Calculated properties

Ag$_{3}$OI [Pm$\bar{3}$m]; GGA-PBEsol; volume 18.8 Å³ per atom
tantalum mononitride [P$\bar{6}$2m]; SevenNet-l3i5 (machine-learned potential); volume 11.6 Å³ per atom [measured: volume = 11.34 Å³/atom (diffraction)]
zinc blende gallium(III) phosphide [F$\bar{4}$3m]; SCAN; volume 20.2 Å³ per atom [measured: volume = 20.24 Å³/atom (diffraction)]
diplatinum silicide [I4/mmm], (001) biaxial strain, ε = +1%; GGA-PBEsol; volume 15.4 Å³ per atom [measured: unstrained Pt2Si (I4/mmm): volume = 15.49 Å³/atom (diffraction)]
ordered Ge$_{0.75}$Si$_{0.25}$ [P$\bar{4}$m2], (001) biaxial strain, ε = -1.5%; vdW-DF-cx; volume 22.2 Å³ per atom
SnAg$_{2}$Au [P$\bar{3}$m1]; PET-MAD-S 1.6 (machine-learned potential); volume 19.4 Å³ per atom
rutile GeO2 [P42/mnm], at 3 GPa; GGA-PBEsol; volume 9.3 Å³ per atom [measured: GeO2 (P42/mnm) at ambient pressure: volume = 9.26 Å³/atom (diffraction)]
K$_{2}$HCl [P4/mmm]; LDA; volume 25.9 Å³ per atom
half-Heusler NiScSb, uniaxial [001] strain of -2.4%; WC; volume 18.1 Å³ per atom
Mo$_{2}$TiCN$_{2}$ [P$\bar{6}$m2]; SevenNet-0 (machine-learned potential); volume 10.3 Å³ per atom
Al$_{5}$WTaTi [P4/mmm]; GGA-PBEsol; volume 15.6 Å³ per atom
Sb2AlNAs2 [I-4m2]; PET-MAD-S 1.6 (machine-learned potential) (remark: doubtful: it relaxed to a cell whose proportions differ from the given one's by over 8%); volume 23.2 Å³ per atom
rock salt calcium telluride; GGA-PBEsol; volume 31.1 Å³ per atom [measured: volume = 31.93 Å³/atom (diffraction)]
fcc iridium; GGA-PBEsol; volume 14.1 Å³ per atom [measured: volume = 14.15 Å³/atom (diffraction)]
cesium hexachlorogermanate [Fm$\bar{3}$m]; GGA-PBEsol; volume 29.6 Å³ per atom [measured: volume = 29.56 Å³/atom (diffraction)]
Al$_{3}$Rh [Pm$\bar{3}$m]; GGA-PBEsol; volume 14.2 Å³ per atom
cubic aluminum antimonide, at 2 GPa; GGA-PBE; volume 29.0 Å³ per atom [measured: AlSb (F-43m) at ambient pressure: volume = 28.86 Å³/atom (diffraction)]
MoHfN$_{2}$ [P$\bar{6}$m2]; PET-OMAD-S (machine-learned potential); volume 10.5 Å³ per atom
PbY$_{3}$C [Pm$\bar{3}$m]; GGA-PBEsol; volume 22.9 Å³ per atom
silicon carbide [P$\bar{6}$m2]; r2SCAN+rVV10; volume 14.0 Å³ per atom [measured: SiC (24-layer polytype, R3m): volume = 10.37 Å³/atom (diffraction)]
AlSrSi [P$\bar{6}$m2]; r²SCAN; volume 24.9 Å³ per atom
K$_{4}$HBr$_{3}$ [Pm$\bar{3}$m]; PET-OMAD-S (machine-learned potential); volume 33.4 Å³ per atom
rutile stannic oxide, (001) biaxial strain, ε = +1.5%; AM05; volume 12.9 Å³ per atom [measured: unstrained SnO2 (P42/mnm): volume = 11.92 Å³/atom (diffraction)]
lanthanum diiodide [Fm$\bar{3}$m]; PET-MAD-S 1.6 (machine-learned potential); volume 39.6 Å³ per atom [measured: LaI2 (I4/mmm): volume = 35.81 Å³/atom (diffraction)]
VWTiC [P6$_{3}$mc]; GGA-PBEsol; volume 12.8 Å³ per atom
Al$_{2}$RuTa [I$\bar{4}$m2]; SevenNet-0 (machine-learned potential); volume 15.4 Å³ per atom
potassium magnesium chloride [Pm$\bar{3}$m]; SCAN; volume 24.1 Å³ per atom
rhombohedral potassium niobium oxide; optB88-vdW; volume 13.3 Å³ per atom [measured: KNbO3 (P4mm): volume = 12.98 Å³/atom (diffraction)]
zinc blende cadmium selenide [F$\bar{4}$3m], (111) biaxial strain, ε = +0.8%; PET-MAD-S 1.6+D3(BJ) (machine-learned potential); volume 28.6 Å³ per atom [measured: unstrained CdSe (P63mc): volume = 28.05 Å³/atom (diffraction)]
Cd3STe2 [I-4m2]; PET-MAD-S 1.6+D3(BJ) (machine-learned potential); volume 31.1 Å³ per atom
KTaO3 [Pm-3m], +2% biaxial strain in the (001) plane; GGA-PBEsol; volume 13.1 Å³ per atom [measured: unstrained KTaO3 (Pm-3m): volume = 12.69 Å³/atom (298 K, diffraction)]
pyrite-type platinum diantimonide; GGA-PBE; volume 23.3 Å³ per atom [measured: volume = 22.28 Å³/atom (diffraction)]